First-principles data

B₄Al₂Sb₂PN₃ in Pm, no. 6 was studied in PBEsol, where its volume equals 13.5 Å³ per atom.
Within r2SCAN+rVV10, VSSe in P-6m2, no. 187 (+2% biaxial strain in the (0001) plane) is found to have a density of states within about 0.2 eV of the Fermi level of 0.211 states/eV per atom, a spin polarisation near the Fermi level of 0.46 % and a largest spin moment on one atom of 1.094 μB.
Ba₃ZrTi₂O₉ in P4/mmm, no. 123 (-0.5% biaxial strain in the (001) plane) was studied in PBEsol, where its strain normal to the (001) plane equals 0.309 %.
gallium monoarsenide (+1% biaxial strain in the (110) plane) was studied in MACE-MPA-0 (machine-learned potential) (remark: without LO-TO splitting), where its top optical phonon equals 244 cm⁻¹. Experiment gives unstrained GaAs (F-43m) a highest zone-centre phonon of 267.5 cm⁻¹ (zone-centre TO phonon).
Within PET-MAD-S 1.6 (machine-learned potential), In8SeS4Te3 in Cmm2 (-1.5% uniaxial strain along [001]) is found to have a volume of 28.8 Å³ per atom.
Within LDA, MnNi₂O₃ in P-3m1, no. 164 is found to have a density of states within about 0.2 eV of the Fermi level of 0.935 states/eV per atom, a spin polarisation near the Fermi level of -22.94 % and a largest spin moment on one atom of 3.930 μB.
sinoite (disilicon dinitride oxide) (-1% uniaxial strain along [001]) was studied in PBEsol (remark: without LO-TO splitting), where its top optical phonon equals 1059 cm⁻¹.
VTiCN in R3m, no. 160 (-1.5% uniaxial strain along [0001]) was studied in PET-OMAD-S (machine-learned potential), where its energy relative to the unstrained cell equals 2.444 meV/atom and its uniaxial stress, positive in tension equals -5.753 GPa.
Within PW91, ordered Mg₀.₂₅Zn₀.₇₅O in P3m1, no. 156 is found to have a calculated smallest direct gap of 1.403 eV. Experimentally, Mg0.25Zn0.75O (alloy, P63mc) has a band gap of 3.83 eV (film, optical absorption).
Au₂CuInSn₄ in P2/m, no. 10 was studied in rev-vdW-DF2, where its volume equals 24.6 Å³ per atom.
Within SevenNet-0 (machine-learned potential), TaSiC₂ in P3m1, no. 156 (P3m1 order with 38% unlike pairs) is found to have a volume of 12.2 Å³ per atom.
Within rigid-ion Morse (force field), BaSrZr₂O₆ in Imm2, no. 44 (+1.2% uniaxial strain along [001]) is found to have a volume of 14.6 Å³ per atom.
Within RPBE+SOC, ordered Hf₀.₅Zr₀.₅N in P4/mmm, no. 123 is found to have a calculated band gap of 0.00 eV.
Within PBEsol, GeSiN₂O in P2₁, no. 4 is found to have a lattice constant a of 5.389 Å, a lattice constant b of 5.000 Å, a lattice constant c of 5.403 Å, a density of 3.698 g/cm³, a mean distance to the nearest neighbour of 1.707 Å and a β of the conventional cell of 116.8 °.
LaYTa₂O₈ in C2, no. 5 was studied in PBE, where its hole mass (harmonic mean over directions) equals 2.132 m_e.
In₃Ga₃Al₂As₈ in P3m1, no. 156 (-2.4% biaxial strain in the (0001) plane) was studied in GFN1-xTB (tight binding), where its volume equals 23.4 Å³ per atom.
ordered HgSe₀.₅Te₀.₅ in P-4m2, no. 115 was studied in PBE (remark: doubtful), where its elastic constant C44 equals 16.76 GPa, its Poisson's ratio (Hill average) equals 0.361, its longitudinal speed of sound in a polycrystal equals 2.685 km/s, its transverse speed of sound in a polycrystal equals 1.250 km/s and its elastic Debye temperature equals 129.6 K.
ordered WSe₀.₂₅S₁.₇₅ in R3m, no. 160 was studied in GLLB-SC, where its calculated band gap equals 1.39 eV.
Within PBEsol, CuRu3 in R-3m (on the lattice of CuAl3) is found to have a density of states within about 0.2 eV of the Fermi level of 1.092 states/eV per atom.
Within PBE+U, EuZnS₂ in Pnma, no. 62 is found to have a volume of 22.9 Å³ per atom.
KScSn₂O₆ in P4/mmm, no. 123 was studied in r2SCAN, where its mean electron mass equals 0.38 electron masses.
Na₃AgS₂ in Ibam, no. 72 (+0.5% biaxial strain in the (001) plane) was studied in PBEsol, where its volume equals 22.9 Å³ per atom. In the lab, unstrained Na3AgS2 (Ibam) shows a volume of 23.06 Å³/atom (diffraction).
Within LDA, MnGeO₂ in P4mm, no. 99 is found to have a density of states within about 0.2 eV of the Fermi level of 0.342 states/eV per atom, a mean Fermi velocity of 3.491 10⁵ m/s, a spin polarisation near the Fermi level of -11.15 % and a largest spin moment on one atom of 3.466 μB.
Within r2SCAN+D3(BJ), CdSnO₂ in P4mm, no. 99 (at 1 GPa) is found to have a lattice constant a of 3.872 Å, a lattice constant c of 4.333 Å, a density of 6.727 g/cm³, a mean distance to the nearest neighbour of 2.179 Å, a shortest distance from Sn to its first shell of neighbours of 2.161 Å and a longest distance from Sn to its first shell of neighbours of 2.161 Å.